DFT results

Compound; Symmetry; Case; Functional; Volume [Å³ per atom]; measured
Ge4SSeTe2; R3m, #160; -; MACE-MPA-0 (machine-learned potential); 25.2; -
ScZn2; P6/mmm, #191; -; HSE06 hybrid DFT; 17.6; -
wakefieldite (O4VY); -; ε_biax = -1.5% in the (001) plane; PBEsol+U; 13.0; unstrained O4VY (I41/amd): volume 13.28 Å³/atom (diffraction)
WNi3; P63/mmc; -; SevenNet-l3i5 (machine-learned potential); 11.9; -
Au3In; Pmmn; -; PET-MAD-S 1.6 (machine-learned potential); 18.7; volume 17.98 Å³/atom (diffraction)
In2AlNSb2; P3m1; -; r²SCAN-L; 26.1; -
In2N6Sc3Y; P3m1, #156; -; DFT (PBEsol); 12.1; -
SrYPt2; Amm2; -; DFT (PBEsol); 23.3; -
Au2BiCa2Sb; P-4m2, #115; -; PET-MAD-S 1.6 (machine-learned potential); 26.8; -
Mg3N2; R-3c; +1% uniaxial strain along [0001]; r2SCAN meta-GGA; 12.0; -
Mg2SeTe; R3m, #160; ε_biax = -1.2% in the (0001) plane; HSE06 hybrid DFT; 29.3; -
Au2GePd2Si3Sr2; C2, #5; -; r²SCAN+SOC; 19.4; -
CoNb3; Pm-3n, #223; -; DFT (PBEsol); 15.8; -
O4SnV; Cmmm, #65; -; HSE06 hybrid DFT; 10.8; -
CNNbTa; R3m, #160; -; HSE06 hybrid DFT; 10.9; -
chalcopyrite As2GeZn; I-42d, #122; 2 GPa; MACE-MPA-0 (machine-learned potential); 22.8; As2GeZn (I-42d) at ambient pressure: volume 22.40 Å³/atom (diffraction)
AuIrSe2; R-3m, #166; -; vdW-DF-C09; 22.3; -
FePd; I41/amd, #141; ε_biax = -0.5% in the (001) plane; DFT (PBEsol); 13.2; -
AlB3N4; P-4m2, #115; -; SG4; 6.8; -
Al2MgSe4; R-3m, #166; -; PET-MAD-S 1.6+D3(BJ) (machine-learned potential); 23.6; -
At2Cl2Cs2Pb; I4/mmm, #139; -; BEEF-vdW; 49.1; -
P2PdRb2; Cmcm, #63; -; DFT (PBEsol); 28.0; -
CoIrNb; P63/mmc, #194; -; DFT-LDA; 13.5; -
TiCrSn2O8; Immm; -; PET-OMat-S (machine-learned potential); 11.5; -
Al7AsInN5P2; Pm, #6; +2% uniaxial deformation along [010]; SOGGA11; 14.5; -
RhV; P4/mmm, #123; -; HSE06 hybrid DFT; 13.2; volume 13.58 Å³/atom (diffraction)
C4Nb2TaW; Pmm2, #25; -; r2SCAN meta-GGA; 11.3; -
AlAs4BGaIn; Pm, #6; 1.5 GPa; HSE06 hybrid DFT; 21.2; -
FeGa2Si; P63/mmc, #194; -; vdW-DF3-opt1; 13.6; -
AlGa3NP3; Pmm2, #25; -; GFN1-xTB (tight binding); 19.8; -
Ag5Li; Pmmm, #47; -; r2SCAN meta-GGA; 16.9; -
HfO2; C2/m, #12; -; PET-OMAD-S (machine-learned potential); 14.3; HfO2 (P21/c): volume 11.53 Å³/atom (diffraction)